Computed values

| Formula | Space group | System | Theory | Remark | Result | experimental value |
|---|---|---|---|---|---|---|
| Cd3HgTe4 | Amm2 | - | PBE0 | - | calculated band gap E$_{g}$ 1.82 eV | Cd0.75Hg0.25Te (alloy, F-43m): optical gap = 1.03 eV (film, electrodeposited, annealed at 300 C, optical absorption) |
| B1 NbC | - | scandium substituting for niobium ($\mathrm{Sc_{Nb}}$), 1 out of 16 | mBEEF | doubtful | substitution energy E$_{sub}$ -0.63 eV | - |
| tetragonal WMoSi$_{2}$ | #99 | neutral tungsten on the silicon site ($\mathrm{W_{Si}}$) (next to 2 Mo, 8 Si and 4 W), pure-element reservoirs, 32-atom supercell | r2SCAN+SOC | doubtful: it includes the strain energy of another functional's geometry | formation energy E$_{f}$ 2.75 eV | - |
| triclinic LiHFeAsO$_{5}$ | #2 | magnesium substituting for lithium ($\mathrm{Mg_{Li}}$), 1 out of 4 | HSE06 hybrid DFT | not the ground state | calculated largest gap near E$_{F}$ 2.361 eV; calculated highest occupied to lowest unoccupied eigenvalue gap 0.284 eV; total magnetic moment per cell 19 Bohr magnetons; maximum local spin moment 4.234 Bohr magnetons | - |
| monoclinic Ti$_{6}$AsPO | #8 | - | HSE06 hybrid DFT | doubtful: it includes the strain energy of another functional's geometry | formation energy from the elements -1.33 eV per atom | - |
| hexagonal TiPdSi | #189 | - | DFT (PBEsol) | - | V/N 14.5 Å³/atom | - |
| rhombohedral SiTe | #166 | isolated sheet, thickness of 3 layers | r2SCAN+rVV10 | - | cleaving energy 0.32 J/m² | - |
| orthorhombic Mg$_{2}$PdO$_{4}$ | #65 | iridium substituting for palladium ($\mathrm{Ir_{Pd}}$), 1 out of 4 | r2SCANh | doubtful: the run may have ended in a false, metastable or unconverged electronic or spin state | calculated largest gap near E$_{F}$ 0.908 eV; calculated highest occupied to lowest unoccupied eigenvalue gap 0.000 eV; maximum local spin moment 0.672 Bohr magnetons | - |
| tetragonal CaZrV$_{2}$O$_{8}$ | #119 | tungsten substituting for vanadium ($\mathrm{W_{V}}$) (site 1 of 2), 1 out of 6 | HSE06 hybrid DFT | - | calculated largest gap near E$_{F}$ 3.801 eV; calculated highest occupied to lowest unoccupied eigenvalue gap 0.000 eV | - |
| rhombohedral Ti$_{2}$ZrMoC$_{4}$ | #160 | scandium substituting for zirconium ($\mathrm{Sc_{Zr}}$), 1 out of 4 | HSE06 hybrid DFT | - | substitution energy E$_{sub}$ 0.25 eV | - |
| monoclinic Cu$_{2}$HgSiS$_{3}$Se(010) | #8 | d$_{slab}$ = 15.5 Å | r2SCAN meta-GGA | - | surface energy 0.49 J/m² | - |
| orthorhombic BaAsF(001) | #63 | d$_{slab}$ = 4.3 Å | vdW-DF | - | N(E) within ~0.2 eV of E$_{F}$ 1.025 states/eV per atom | - |
| MgAl$_{2}$O$_{4}$ spinel | - | - | r2SCAN meta-GGA | - | bulk modulus K 204 GPa | bulk modulus = 190.8 GPa (cubic spinel, 300 K, high-pressure synchrotron powder XRD) |
| tetragonal RuPtNi$_{2}$Al$_{4}$ | #99 | neutral platinum monovacancy ($\mathrm{V_{Pt}}$), pure-element reservoirs, 32-atom supercell | r2SCAN meta-GGA | - | formation energy E$_{f}$ 1.78 eV | - |
| triclinic In$_{5}$AlAs$_{4}$Sb$_{2}$ | #1 | - | PBEsol+D3(BJ) | - | calculated highest occupied to lowest unoccupied eigenvalue gap 0.131 eV | - |
| Y8C4Bi | C2/m | - | DFT (PBEsol) | - | Debye temperature Θ$_{D}$ from the average sound velocity 278.9 K | - |